Simulation summary

Formula & Space group & System & expt. & Theory & Result \\
\hline
VMnAl$_{2}$B$_{2}$ & Amm2, #38 & (001) plane strained biaxially by +2% & - & DFT-PBE & calculated energy band gap 0.00 eV \\
MnFe$_{2}$Al & I4/mmm, #139 & (100) plane strained biaxially by +0.75% & - & DFT-PBEsol & average volume per atom 11.1 Å3/atom \\
InAl$_{2}$P$_{3}$ & I-4m2, #119 & - & - & DFT-PBEsol & average volume per atom 22.0 Å3/atom \\
ordered Sn$_{0.2}$Si$_{0.3}$Ge$_{0.5}$ & I-4m2, #119 & (001) plane strained biaxially by -2.4% & - & MACE-MPA-0 (machine-learned potential) & average volume per atom 23.8 Å3/atom \\
wurtzite AlP & P6$_{3}$mc, #186 & +2% axial strain in the [11-20] direction & unstrained AlP (F-43m): smallest direct gap 3.62 eV (experimental value from Madelung's handbook) & GW (G0W0@PBE) & calculated smallest valence-to-conduction band gap at the same k-point 3.121 eV \\
ZrPtSi & Pnma & +3.6% shear strain between [001] and [010] & - & DFT-HSE06 & calculated energy band gap 0.00 eV \\
HfMoN$_{2}$ & P-6, #174 & +2% axial strain in the [0001] direction & - & WC & average volume per atom 11.7 Å3/atom \\
NiSnO$_{2}$Cl$_{2}$ & - & two-dimensional structure & - & rSCAN & largest atomic spin magnetic moment 1.606 μ_B \\
elpasolite Cs$_{2}$LiYCl$_{6}$ & Fm-3m, #225 & - & - & DFT-r2SCAN & lowest optical phonon frequency at Γ (imaginary shown as negative) 49.31 cm⁻¹ \\
ZrTaSi$_{2}$ & P4/mmm, #123 & - & - & PET-OMat-S (machine-learned potential) & average volume per atom 18.2 Å3/atom \\
SnO2 & P63/mmc & - & SnO2 (P42/mnm): band gap 3.5 eV (n-type electrode) & HSE06@PBE & calculated smallest valence-to-conduction band gap at the same k-point 3.501 eV \\
NbTi3O8 & R-3m & at 2.5 GPa & - & DFT-PBEsol & largest atomic spin magnetic moment 0.275 μ_B \\
Hf$_{6}$NiSb$_{2}$ & P-62m, #189 & (0001) plane strained biaxially by -0.5% & - & DFT-PBEsol & average volume per atom 19.9 Å3/atom \\
LiAlSn2As4 & I-4 & at 3 GPa & - & DFT-PBE & average volume per atom 24.9 Å3/atom \\
ScInN2 & P3m1 & -2% biaxial strain in the (0001) plane & - & DFT-r2SCAN & static ε$_{r}$ 11.7 \\
rhombohedral AgBiSe$_{2}$ & - & (10-10) plane strained biaxially by +0.8% & - & DFT-PBE & out-of-plane strain normal to (10-10) -0.782 % \\